{"compound": "PdNiRh₈Ti₆", "space_group": "I4/mmm, #139", "method": "r²SCAN", "enthalpy of formation [eV atom⁻¹]": -0.7}
{"compound": "CuAuSr₂", "space_group": "P2₁/m, #11", "method": "SOGGA", "remark": "doubtful: it includes the strain energy of another functional's geometry", "enthalpy of formation [eV atom⁻¹]": -0.3}
{"compound": "calcium pyrovanadate", "space_group": "C2/m, #12", "method": "HSE", "enthalpy of formation [eV atom⁻¹]": -2.9, "experiment": "Ca2V2O7 (P-1): formation enthalpy -3083 kJ/mol (298 K, Kubaschewski's thermochemical tables)"}
{"compound": "Pb₂SnSe₄", "space_group": "Cm, #8", "method": "rVV10", "enthalpy of formation [eV atom⁻¹]": -0.4}
{"compound": "Sc₄MgC₂S", "space_group": "P6̄m2, #187", "method": "r2SCAN+D3(BJ)", "enthalpy of formation [eV atom⁻¹]": -1.1}
{"compound": "Ti2Mo2Ru", "space_group": "I4/mmm", "method": "HSE", "remark": "doubtful: it includes the strain energy of another functional's geometry", "enthalpy of formation [eV atom⁻¹]": -0.5}
{"compound": "PdMoHf₂", "space_group": "P4/mmm, #123", "method": "vdW-DF-cx", "remark": "doubtful: it includes the strain energy of another functional's geometry", "enthalpy of formation [eV atom⁻¹]": -0.5}
{"compound": "Zr₃S₅Te", "space_group": "P31m, #157", "method": "rVV10", "enthalpy of formation [eV atom⁻¹]": -1.5}
{"compound": "BaH₂TeO₂F₄", "space_group": "Pmn2₁, #31", "method": "HSE", "enthalpy of formation [eV atom⁻¹]": -2.2}
{"compound": "C40 NbSi2", "space_group": "P6422", "method": "SevenNet-0 (machine-learned potential)", "enthalpy of formation [eV atom⁻¹]": -0.6, "experiment": "formation enthalpy -138.1 kJ/mol (hexagonal, 298 K)"}
{"compound": "NaYTl2Cl6", "space_group": "R-3", "method": "GGA-PBEsol", "enthalpy of formation [eV atom⁻¹]": -1.7}
{"compound": "Nb₃Ta₅", "space_group": "P4/mmm, #123", "method": "r²SCAN", "enthalpy of formation [eV atom⁻¹]": 0.0}
{"compound": "Nb4Pt", "space_group": "Fmmm", "method": "mBEEF", "remark": "doubtful: it includes the strain energy of another functional's geometry", "enthalpy of formation [eV atom⁻¹]": -0.3}
{"compound": "Sn₂Sc₃Zr₃", "space_group": "Fmmm, #69", "method": "r²SCAN", "enthalpy of formation [eV atom⁻¹]": -0.4}
{"compound": "TaHf₃SiC", "space_group": "Aem2, #39", "method": "HSE", "enthalpy of formation [eV atom⁻¹]": -0.4}
{"compound": "SnZnPdIr", "space_group": "I4̄m2, #119", "method": "SevenNet-0 (machine-learned potential)", "enthalpy of formation [eV atom⁻¹]": -0.3}
{"compound": "Ni₂Nd₂Mg", "space_group": "P4/mbm, #127", "method": "PET-OMat-S (machine-learned potential)", "enthalpy of formation [eV atom⁻¹]": -0.3}
{"compound": "Sc3NiCu2", "space_group": "Cmmm", "method": "r²SCAN", "enthalpy of formation [eV atom⁻¹]": -0.4}
{"compound": "Cd₂KF₅", "space_group": "Immm, #71", "method": "HSE", "enthalpy of formation [eV atom⁻¹]": -2.4}
{"compound": "Sn₂VTiS₈", "space_group": "P2/m, #10", "method": "r²SCAN", "remark": "doubtful: it includes the strain energy of another functional's geometry", "enthalpy of formation [eV atom⁻¹]": -0.8}
{"compound": "MnCrV₄", "space_group": "P4/mmm, #123", "method": "DFT-LDA", "remark": "doubtful: it includes the strain energy of another functional's geometry", "enthalpy of formation [eV atom⁻¹]": -0.2}
{"compound": "PdY₂Ge", "space_group": "Amm2, #38", "method": "MACE-MPA-0 (machine-learned potential)", "enthalpy of formation [eV atom⁻¹]": -0.9}
{"compound": "Sn₄Pt₄Pd₃Ni", "space_group": "Cm, #8", "method": "GGA-PBEsol", "enthalpy of formation [eV atom⁻¹]": -0.4}
{"compound": "TiHf₃S₄Se₄", "space_group": "Cm, #8", "method": "r2SCAN+rVV10", "enthalpy of formation [eV atom⁻¹]": -1.6}
{"compound": "Ca₄SrO₅", "space_group": "C2/m, #12", "method": "SevenNet-0 (machine-learned potential)", "enthalpy of formation [eV atom⁻¹]": -2.9}
{"compound": "Mo₃Ti₃Ge₂Si", "space_group": "P6̄2m, #189", "method": "HSE", "remark": "doubtful: it includes the strain energy of another functional's geometry", "enthalpy of formation [eV atom⁻¹]": -0.6}
{"compound": "Au8Sn", "space_group": "I4/mmm", "method": "BEEF-vdW", "remark": "doubtful: it includes the strain energy of another functional's geometry", "enthalpy of formation [eV atom⁻¹]": 0.0}
{"compound": "potassium calcium bromide", "space_group": "R3̄, #148", "method": "PET-OMat-S+D3(BJ) (machine-learned potential)", "enthalpy of formation [eV atom⁻¹]": -2.2}
{"compound": "FeGa", "space_group": "R-3m", "method": "vdW-DF2", "remark": "doubtful: it includes the strain energy of another functional's geometry", "enthalpy of formation [eV atom⁻¹]": 0.1}
{"compound": "Nb₂Te₃Se₃", "space_group": "Pm, #6", "method": "rev-vdW-DF2", "enthalpy of formation [eV atom⁻¹]": -0.5}
{"compound": "TiRuAgAl", "space_group": "I-4m2", "method": "PET-OMAD-S (machine-learned potential)", "enthalpy of formation [eV atom⁻¹]": -0.3}
{"compound": "PtVHf₂", "space_group": "P4/mmm, #123", "method": "vdW-DF2", "remark": "doubtful: it includes the strain energy of another functional's geometry", "enthalpy of formation [eV atom⁻¹]": -0.5}